Computed values

crystal	symmetry	system	observed	theory	remark	result
indium(III) nitride	-	-	nanoindentation hardness = 8.8 GPa (295 K, nanoindentation on the basal faces), Debye temperature = 660 K (calorimetric, fit over narrow temperature range, heat capacity Debye fit); InN (P63mc): C44 = 55 GPa (film, grazing-incidence inelastic x-ray scattering)	DFT-PBEsol	doubtful	elastic tensor component C44 45.79 GPa; Poisson's ratio (Voigt–Reuss–Hill average) 0.332; empirical Vickers hardness estimate 7.741 GPa; longitudinal sound velocity vl (polycrystalline) 5.438 km/s; polycrystalline transverse sound velocity 2.728 km/s; elastic-constant Debye temperature TD 365.1 K
Al1 In1 O4 Zn1	Imma	ε_[010] = -4.5%, uniaxial	-	PBEsol+D3(BJ)	-	CBM effective mass 0.26 mₑ
Cu1 O1 S1 Sb1	R3m	at p = 8 GPa	-	DFT-PBE	-	V/N 16.0 A^3/atom
N5 Sc3 Y2	C2/m	+2% (100) biaxial strain	-	DFT-PBEsol	-	strain energy 12.41 meV/atom; ⟨σ∥⟩ (tension positive) 7.873 GPa
AlB3N3P	Cm	-	-	DFT-PBEsol	-	formation energy per atom -0.71 eV per atom
rubidium auride	Pm-3m	fixed CsAu cell	-	DFT (r2SCAN)	-	polycrystalline shear modulus in the Voigt-Reuss-Hill approximation 6.16 GPa; VRH Young's modulus 14.68 GPa; elastic tensor component C11 18.27 GPa; elastic tensor component C12 2.77 GPa; elastic tensor component C44 5.27 GPa
Sr2 Te6 Ti1 V1	P-3m1	-	-	DFT (r2SCAN)	-	average DOS within approximately ±0.2 eV of the Fermi level 0.830 states/eV per atom; spin polarisation in the vicinity of the Fermi level 44.86 %; largest atomic spin magnetic moment 1.752 μB
Al1 Ga1 N2	P3m1	ε_[11-20] = -1%, uniaxial	-	DFT-PBEsol	-	calculated minimum vertical band gap 2.809 eV
Si6 Sn5	C2/c	-	-	DFT-PBEsol	-	shortest Sn–neighbor distance in the first coordination shell 2.737 Å; longest center-to-vertex distance in the Sn coordination polyhedron 3.288 Å
rutile SnO2	P42/mnm	+1.12% shear strain between [100] and [001]	-	rigid-ion Morse (force field)	-	strain energy 0.589 meV/atom; tangential stress 1.406 GPa
Cd1 Mg2 Se4 Zn1	P4/mmm	-	-	SevenNet-l3i5 (machine-learned potential)	-	elastic tensor component C44 30.99 GPa; Poisson's ratio (Voigt–Reuss–Hill average) 0.300; longitudinal sound velocity vl (polycrystalline) 4.498 km/s; polycrystalline transverse sound velocity 2.404 km/s; elastic-constant Debye temperature TD 287.8 K
Li1 Na1 S2	P-3m1	-	-	PBEsol+D3(BJ)	-	CBM effective mass 0.52 mₑ
HgSb3	Pm-3m	-	-	DFT (LDA)	doubtful	average DOS within approximately ±0.2 eV of the Fermi level 0.719 states/eV per atom; average vF 5.424 10⁵ m/s
ferruccite (sodium fluoroborate)	-	+2% (001) biaxial strain	-	GW (G0W0 from PBEsol)	-	calculated Eg 12.57 eV
Al2 C1 N1 Ti4	P-3m1	at p = 2.5 GPa	-	DFT (LDA)	-	D(EF) 0.488 states/eV per atom
C6 Nb5 Zr1	C2/m	-	-	DFT-PBE	-	average DOS within approximately ±0.4 eV of the Fermi level 0.356 states/eV per atom